- Y<sub>4</sub>MnOS<sub>6</sub> (space group No. 186): HSE06 electronic permittivity 6.46, refractive index 2.54, birefringence 0.036, reflectance below the gap 0.190, electronic polarisability 36.1 Å³ per formula unit
- La2Ni2In (space group P4/mbm): r²SCAN electron phonon coupling lambda 0.71, three lowest branches share of lambda 21 %, superconducting temperature 2.6 K, superconducting temperature anisotropic 2.6 K, superconducting temperature by McMillan's formula 2.8 K, superconducting temperature by Allen and Dynes formula 2.9 K [measured: electron–phonon coupling constant = 0.46 (single crystal, by McMillan's formula, McMillan equation), superconducting temperature = 0.89 K (on a single crystal)]
- Ba$_2$B$_{10}$O$_{17}$ (space group #2), conduction electrons: HSE06+SOC Seebeck coefficient at 600 K (doping 1e+18 per cm³) -589 μV/K, Seebeck coefficient at 600 K (doping 1e+19 per cm³) -392 μV/K, Seebeck coefficient at 600 K (doping 1e+20 per cm³) -211 μV/K, Seebeck coefficient at 600 K (doping 1e+21 per cm³) -89 μV/K
- Ga4SbAs3 (space group P-43m): r²SCAN+rVV10 and r²SCAN electron Frohlich coupling 0.039, electron polaron binding 1.3 meV, electron polaron mass 0.042 m_e, hole Frohlich coupling 0.108, hole polaron binding 3.6 meV, hole polaron mass 0.36 m_e
- Pd$_2$Ni$_2$TiZr$_2$As$_4$ (space group #6), conduction electrons: HSE06+SOC Seebeck coefficient at 300 K (doping 1e+18 per cm³) 2 μV/K, Seebeck coefficient at 300 K (doping 1e+19 per cm³) 1 μV/K, Seebeck coefficient at 300 K (doping 1e+20 per cm³) -5 μV/K, Seebeck coefficient at 300 K (doping 1e+21 per cm³) -39 μV/K
- PtLa$_2$CaO$_6$ (space group #14), temperature: 300 K: r²SCAN lattice thermal conductivity 3.4 W/(m K), isotopically pure lattice thermal conductivity 3.4 W/(m K), lattice thermal conductivity in 100 nm grains 2.4 W/(m K), lattice thermal diffusivity 1.4 mm²/s, isochoric heat capacity 2.44 MJ/(m³ K), heat capacity weighted anharmonic linewidth percent of frequency 2.7
- kaolinite Al$_2$Si$_2$O$_9$H$_4$, conduction electrons: HSE06+SOC Seebeck coefficient at 300 K (doping 1e+18 per cm³) -399 μV/K, Seebeck coefficient at 300 K (doping 1e+19 per cm³) -209 μV/K, Seebeck coefficient at 300 K (doping 1e+20 per cm³) -66 μV/K
- Fe$_2$SiO$_4$ olivine: r²SCAN+U rms displacement along one axis at 298 K (Fe) 0.078 Å, rms displacement along one axis at 298 K (Si) 0.067 Å, rms displacement along one axis at 298 K (O) 0.085 Å
- Pt$_2$NiMgO$_6$ (space group #65), temperature: 600 K: r²SCAN+U frequency below which heat is carried in 100 nm grains (50%) 105 cm-1, frequency below which heat is carried in 100 nm grains (90%) 367 cm-1
- Ca$_2$LiSiN$_3$ (space group #14): r²SCAN electronic permittivity 4.75, ionic permittivity 10.4, refractive index 2.18, birefringence 0.031, reflectance below the gap 0.138, electronic polarisability 11.7 Å³ per formula unit
- AlIn$_2$ScO$_6$ (space group #146), temperature: 600 K: r²SCAN lattice thermal conductivity within one 100 nm grain (a) 3.5 W/(m K), lattice thermal conductivity within one 100 nm grain (b) 3.5 W/(m K), lattice thermal conductivity within one 100 nm grain (c) 3.6 W/(m K)
- CoMoB (space group #62), conduction electrons: HSE06+SOC Seebeck coefficient at 900 K (doping 1e+18 per cm³) 8 μV/K, Seebeck coefficient at 900 K (doping 1e+19 per cm³) 8 μV/K, Seebeck coefficient at 900 K (doping 1e+20 per cm³) 7 μV/K, Seebeck coefficient at 900 K (doping 1e+21 per cm³) -4 μV/K
- La$_2$NCl$_3$ (space group #72), conduction electrons: HSE06+SOC Seebeck coefficient at 300 K (doping 1e+18 per cm³) -546 μV/K, Seebeck coefficient at 300 K (doping 1e+19 per cm³) -349 μV/K, Seebeck coefficient at 300 K (doping 1e+20 per cm³) -164 μV/K, Seebeck coefficient at 300 K (doping 1e+21 per cm³) -69 μV/K
- Ca$_2$Sr$_2$BaF$_{10}$ (space group #139): r²SCAN rms displacement along one axis at 298 K (Ba) 0.083 Å, rms displacement along one axis at 298 K (Sr) 0.081 Å, rms displacement along one axis at 298 K (Ca) 0.088 Å, rms displacement along one axis at 298 K (F) 0.103 Å
- Ti$_4$Ba$_2$O$_9$F$_2$ (space group #12), conduction electrons: HSE06+SOC Seebeck coefficient at 900 K (doping 1e+18 per cm³) -752 μV/K, Seebeck coefficient at 900 K (doping 1e+19 per cm³) -553 μV/K, Seebeck coefficient at 900 K (doping 1e+20 per cm³) -354 μV/K, Seebeck coefficient at 900 K (doping 1e+21 per cm³) -153 μV/K
- BaSrZnAs2 (space group Cmc21), holes: r²SCAN+SOC (remark: The undoped crystal's own electrons and holes change the coefficient by 10 μV/K or more up to 10¹⁸ per cm³ at 900 K, and the second set's often at heavier doping and lower temperature too. Those values hang on the gap, and on giving electrons and holes the same relaxation time. r2SCAN usually makes a gap too narrow. HSE06 gives these bands a gap of 1.08 eV) Seebeck coefficient at 900 K (doping 1e+18 per cm³) 424 μV/K, Seebeck coefficient at 900 K (doping 1e+19 per cm³) 414 μV/K, Seebeck coefficient at 900 K (doping 1e+20 per cm³) 235 μV/K, Seebeck coefficient at 900 K (doping 1e+21 per cm³) 97 μV/K